Computed values

When SrCeI4 [C2/c] is calculated with HSE (remark: doubtful), the theoretical band gap is 0.65 eV.
We ran LDA on IrRh8 [I4/mmm, #139] and found that its theoretical band gap is 0.00 eV.
We ran HSE on a (100)-oriented surface of SrPt2CuGa [I-4m2, #119] (8.3 Å slab) and found that its theoretical band gap is 0.00 eV.
We ran HSE on a (101)-oriented surface of BaAg4Zn4 [I4/m, #87] (8.1 Å slab) and found that its theoretical band gap is 0.00 eV.
We ran HSEsol on a (110)-oriented surface of CeSiO4 [I41/amd, #141] (4.9 Å slab) and found that its theoretical band gap is 3.40 eV.
When a (10-10)-oriented surface of Zr3Au3Cu2 [P-62m, #189] (11.9 Å slab) is calculated with SOGGA, the theoretical band gap is 0.00 eV.
When the (11-20) surface of CsAgSnCl6 [P312] (10.2 Å film) is calculated with HSEsol, the theoretical band gap is 2.64 eV.
We ran HSEsol on an ultrathin sheet of TiSnPtS6 [R3, #146] (2-layer-thick film) (remark: doubtful: the cells may differ in a second way, such as a distortion that only some of them made, so their differences needn't come from the stated change) and found that its theoretical band gap is 1.70 eV.
We ran r²SCAN on a (001)-oriented surface of CaInF6 [Fm-3m, #225] (4.3 Å slab) and found that its theoretical band gap is 0.00 eV.
When the (110) surface of K3NbO2S2 [Fmm2] (6.9 Å film) is calculated with r²SCAN, the theoretical band gap is 3.58 eV.
We ran HSE on the (100) surface of Ba3GeO [Pnma] (11.3 Å film) and found that its theoretical band gap is 0.21 eV. Measurements on bulk Ba3GeO (orthorhombic inverse perovskite, Pnma) find a band gap of 0.58 eV (ceramic, 300 K, diffuse reflectance).
When the (001) surface of Au2Ga5 [C2/c] (7.4 Å film) is calculated with HSE, the theoretical band gap is 0.00 eV.
We ran rev-vdW-DF2 on IrRh2Zn [I-4m2, #119] and found that its theoretical band gap is 0.00 eV.
When the (110) surface of Pt5Cu [C2/m] (10.7 Å film) is calculated with vdW-DF3-opt1, the theoretical band gap is 0.00 eV.
We ran r²SCANh on Cd2Zn4S2TeSe3 [Cm, #8] and found that its theoretical band gap is 1.80 eV.
We ran r²SCAN+SOC on Pt5Sn [Cmmm, #65] and found that its theoretical band gap is 0.00 eV.
We ran MS1 on a (100)-oriented surface of Mg3Hg2Se5 [I-4m2, #119] (8.5 Å slab) and found that its theoretical band gap is 1.34 eV.
When a (001)-oriented surface of HfTiSi [P4/nmm, #129] (14.5 Å slab) is calculated with r²SCAN+SOC, the theoretical band gap is 0.00 eV.
We ran LDA on TaGaOCl4 [P1, #1] and found that its theoretical band gap is 1.73 eV.
We ran r²SCAN+D3(BJ) on a sheet of GeSeTe [C2/m] (1 layer) and found that its theoretical band gap is 0.00 eV.
When Hf4Ir4Co4ZnIn3 [P-43m] is calculated with GGA-PBEsol, the theoretical band gap is 0.00 eV.
We ran HSE on a (110)-oriented surface of Al2SbBi [I-42d, #122] (17.7 Å slab) and found that its theoretical band gap is 1.04 eV.
When a (11-20)-oriented surface of Mn3N [P-6m2, #187] (6.4 Å slab) is calculated with HSE, the theoretical band gap is 0.00 eV.
When Y2Rh2Zn [C2/c, #15] is calculated with HSE, the theoretical band gap is 0.00 eV.